* Y4Sn2C (I4/mmm): DFT (r2SCAN) volume per atom 26.1 Å3/atom
* ScCu2Si (Cmcm): DFT (r2SCAN) volume per atom 14.5 Å3/atom
* Y6Co2Ga (Immm): DFT (r2SCAN) volume per atom 24.9 Å3/atom
* Ag2AsSe2S (Cmc21): r²SCAN+rVV10 volume per atom 24.3 Å3/atom
* Y3Al2Si4 (C2/m): DFT (r2SCAN) volume per atom 19.7 Å3/atom
* PtOCl3 (P2/c): r²SCAN+rVV10 volume per atom 23.6 Å3/atom
* VTeSe (C2/m): r²SCAN+rVV10 volume per atom 23.7 Å3/atom
* ZrTiMoRh (P4mm): DFT (r2SCAN) volume per atom 16.6 Å3/atom
* Fe5O(PO4)3 (P2_1/m): r²SCAN+U volume per atom 12.3 Å3/atom
* Zr2AgZn (P4mm): DFT (r2SCAN) volume per atom 19.4 Å3/atom
* Ti3V2N4 (C2/m): DFT (r2SCAN) volume per atom 10.0 Å3/atom
* Sr3La3YTe8 (R-3m): r²SCAN+rVV10 volume per atom 36.8 Å3/atom
* C16H18O2S (P2_1): r²SCAN+rVV10 volume per atom 9.2 Å3/atom
* C16H30CrO4P2 (P-1): r²SCAN+rVV10 volume per atom 8.9 Å3/atom
* TbCuAs2 (P4/nmm): DFT (r2SCAN) volume per atom 18.7 Å3/atom; vs experiment: volume 18.83 Å³/atom (293 K, diffraction)
* ZnPaF6 (Fm-3m): DFT (r2SCAN) volume per atom 18.8 Å3/atom
* PbBi6S10 (R-3m): r²SCAN+rVV10 volume per atom 26.1 Å3/atom
* KNa2RhH6 (P-3m1): DFT (r2SCAN) volume per atom 16.0 Å3/atom
* SrPdCuP2 (I-4m2): DFT (r2SCAN) volume per atom 17.1 Å3/atom
* RuMo2Te4 (P-1): r²SCAN+rVV10 volume per atom 25.2 Å3/atom
* Sc2NbNi9 (P4/mmm): DFT (r2SCAN) volume per atom 12.2 Å3/atom
* C3S8 (P-1): r²SCAN+rVV10 volume per atom 20.3 Å3/atom; vs experiment: volume 20.98 Å³/atom (diffraction)
* CuMnCl6 (C2/m): r²SCAN+U+rVV10 volume per atom 23.1 Å3/atom
* Y2FeNiC (P4/mmm): DFT (r2SCAN) volume per atom 17.6 Å3/atom
* TiNb2S6 (C2/m): r²SCAN+rVV10 volume per atom 19.4 Å3/atom
* ordered Rb0.5K0.5AsO3 (C2/c): DFT (r2SCAN) volume per atom 16.9 Å3/atom
* TiAs2 (Pnnm): DFT (r2SCAN) volume per atom 17.2 Å3/atom
* La6AtO12 (R-3): DFT (r2SCAN) volume per atom 16.7 Å3/atom
* B2 ScIr: DFT (r2SCAN) volume per atom 16.6 Å3/atom; vs experiment: volume 16.48 Å³/atom (diffraction)
* MnFe3Ni6 (P2_1/m): DFT (r2SCAN) volume per atom 11.2 Å3/atom
* Cs2AgBr2F2 (Cmce): r²SCAN+rVV10 volume per atom 28.2 Å3/atom
* PdZn8 (I4/mmm): DFT (r2SCAN) volume per atom 13.9 Å3/atom